Pb3GeS2SeTe in I4mm, #107; SCAN+rVV10; calculated direct band gap 0.394 eV
LuTeF in P-1, #2, at the lattice parameters of InTeF; DD-RSH-CAM; calculated direct band gap 3.503 eV
Ag2MgGeS2Se2 in Fmm2, #42; HISS+SOC; calculated direct band gap 1.842 eV
cinnabar-type mercury(II) selenide in P3221, #154, sheared by +2.4% between the [11-20] and [1-100] axes; HSE06+D3(BJ); calculated direct band gap 1.500 eV; hole effective mass (harmonic mean over directions) 0.829 m_0; median energy of optical transitions 4.244 eV [lab value: unstrained HgSe (F-43m): band gap 0.0 eV (zero-gap material); unstrained HgSe (zinc blende, F-43m): hole mass 0.78 m_e]
C14H10In2Cl4O4 in P-1, #2; DD-RSH-CAM+SOC; calculated direct band gap 5.775 eV
Cs3NaSe4 in Immm; DFT-HSE06; calculated direct band gap 2.014 eV
C6H10Cl4N4Sn in P-1, #2; HSE06+D3(BJ); calculated direct band gap 2.509 eV; hole effective mass (harmonic mean over directions) 1.454 m_0
In3GaPAs3 in Cm; evGW@r2SCAN; calculated direct band gap 0.676 eV
Sn4Pb2S3Te3 in P3m1, #156; PBEsol0 (remark: doubtful); calculated direct band gap 0.803 eV
Al8C2S7O in Cm, #8, -1.5% isotropic strain within the (010) plane; AM05; calculated direct band gap 2.170 eV
Ba2BiTaO6 in Pmm2, #25, under uniaxial strain of -3% in the [010] direction, other dimensions fixed; HSE06@PBE; calculated direct band gap 3.396 eV [lab value: Ba2BiTaO6 (R-3): band gap 3.2 eV (film, 40 nm, optical absorption)]
monoclinic Cu2SiS3, sheared by +5.4% between the [100] and [010] axes; DFT-PBEsol; calculated direct band gap 1.152 eV [lab value: unstrained Cu2SiS3 (Cc): band gap 2.56 eV (powder)]
MgZrO3 in P4mm; WC; calculated direct band gap 2.694 eV
Ba2CdPBi in Cmc21, #36; LC-ωPBE; calculated direct band gap 5.082 eV; median energy of optical transitions 7.935 eV
carbon in C2/m, #12; DFT (LDA); calculated direct band gap 4.710 eV [lab value: C (diamond, Fd-3m): smallest direct gap 7.5 eV (approximate)]
Mg3La2O6 in R3m, #160; DFT-PBEsol; calculated direct band gap 1.027 eV